DFT results

Crystal  Symmetry  System  Theory  Remark  Result  experimental value
ThCr2Si2  I4/mmm  -  r2SCAN meta-GGA  -  magnetic moment 0.00 μB/atom  -
Tl$_3$In$_2$O$_{10}$H$_5$  Pmn2$_1$  -  HSE06 hybrid DFT  -  computed least direct gap 1.80 eV; computed band gap with spin-orbit coupling 1.78 eV  -
K2AlSiB6  R3m  (0001) surface  r2SCAN meta-GGA  -  surface energy 0.37 J/m2  -
Th5Ir2Pt2Cd  P2/m  -  r2SCAN meta-GGA  -  density 13.83 g/cm³; energy above competing phases 47 meV/atom; cohesive energy 6.60 eV/atom; states at Fermi level 0.76 per eV per atom  -
GaMn$_4$Ge  P4/nmm  -  r2SCAN meta-GGA  -  formation energy -0.17 eV/atom  -
VSb$_3$S$_6$  Pmn2$_1$  -  r²SCAN+rVV10  -  formation energy -0.52 eV/atom  -
PdGeS$_3$  C2/m  -  HSE06 with spin-orbit coupling  -  excess of the least direct gap over the band gap by HSE06 with spin-orbit coupling 0.24 eV; narrowing of HSE06's band gap by spin-orbit coupling 0.00 eV  -
RaMn2N2  I4/m  -  r2SCAN meta-GGA  -  magnetic moment 0.00 μB/atom  -
Sc$_2$Sr$_2$O$_5$  Pnma  -  r2SCAN meta-GGA  -  magnetic moment 0.00 μB/atom  -
V2NiH6  Cm  -  r2SCAN meta-GGA  -  magnetic moment 0.00 μB/atom  -
VFeYLaO$_6$  P2$_1$  -  r²SCAN+U  -  computed least direct gap 0.66 eV  -
CuLi$_3$Te$_2$  P-4m2  -  r²SCAN+rVV10  -  shear modulus 22 GPa; Young's modulus 56 GPa  -
TiCu$_2$O$_5$  C2  -  r2SCAN meta-GGA  -  formation energy -1.57 eV/atom  -
TiAlSe$_3$  P2$_1$/m  -  HSE06+D3  -  computed least direct gap 0.88 eV; density 4.73 g/cm³  -
InZn$_4$P$_5$  P2/m  -  r²SCAN+rVV10  -  magnetic moment 0.00 μB/atom  -
MoCa$_3$O$_5$  Cmcm  -  r²SCAN+U  -  formation energy -2.75 eV/atom  -
orthorhombic bismuth chromite  -  -  r²SCAN+U  -  magnetic moment 0.00 μB/atom  BiCrO3 (C2/c): saturation moment per atom = 0.01 μB (in a saturating field, approximate weak net moment of antiferromagnet, below 120 K)
Sn$_4$Sc$_3$B  P222$_1$  -  r2SCAN meta-GGA  -  formation energy -0.55 eV/atom  -
PdGeAs2  P212121  -  r²SCAN+rVV10  -  volume 18.9 Å³/atom  -
trirutile nickel tantalate  -  along: 0 0 1  r²SCAN+U  -  ideal tensile strength along c 42.6 GPa; tensile strain at the peak stress 26 %  -
Pd$_6$TiHf  Fm-3m  -  r2SCAN meta-GGA  -  volume 15.4 Å³/atom  -
Ba$_6$B$_{41}$O$_{13}$  C2  -  r2SCAN meta-GGA  -  volume 10.0 Å³/atom  -
InFeMg$_3$N$_4$  P6$_3$mc  -  r2SCAN meta-GGA  -  density 4.27 g/cm³; energy above competing phases 57 meV/atom; cohesive energy 4.00 eV/atom  -
Mg3V2O8  Cmce  -  HSE06 hybrid DFT  -  computed least direct gap 4.97 eV  optical gap = 3.85 eV (fundamental absorption boundary, optical absorption)
ZnScPS  P3m1  -  HSE06 hybrid DFT  -  computed least direct gap 2.29 eV  -
CrV3O8  C2  -  r²SCAN+U  -  formation energy -2.40 eV/atom  -
SnCaSr  Pnma  -  r2SCAN meta-GGA  -  formation energy -0.81 eV/atom  -
WRuO$_6$  P2$_1$/c  -  r²SCAN+rVV10  the magnetic order is undecided  magnetic moment 0.00 μB/atom  -
NbMoMn3P5  C222_1, No. 20  -  r²SCAN+rVV10  -  largest atomic moment 3.31 μB; magnetisation 0.00 T; size of the spin polarisation at Fermi level 0.00 %; lead of parallel spins over the best other order -16 meV per magnetic atom  -
Cr3TeSe2  P63/mmc  -  PBEsol+DMFT at 600 K with a fixed double counting  -  magnetic ions' share of the states at the poorer edge of the gap by DMFT, taken as 0 if there is no gap or a wide band sets it 0.00 %; mean lasting moment of the Cr atoms by DMFT 4.06 μB  -
RuGa$_2$O$_6$  P321  -  r2SCAN meta-GGA  -  largest atomic moment 0.96 μB; magnetisation 0.02 T; size of the spin polarisation at Fermi level 23 %; lead of parallel spins over the best other order -24 meV per magnetic atom  -
CuFeO2  R-3  -  r²SCAN+U  -  largest atomic moment 3.76 μB; magnetisation 0.00 T; lead of parallel spins over the best other order -173 meV per magnetic atom  CuFeO2 (delafossite, rhombohedral, R-3m): saturation moment per atom = 1.25 μB (powder, in a saturating field, 8 K, pulsed-field magnetization); CuFeO2 (R-3m): ordered moment = 4.4 μB (for Fe, by neutron diffraction)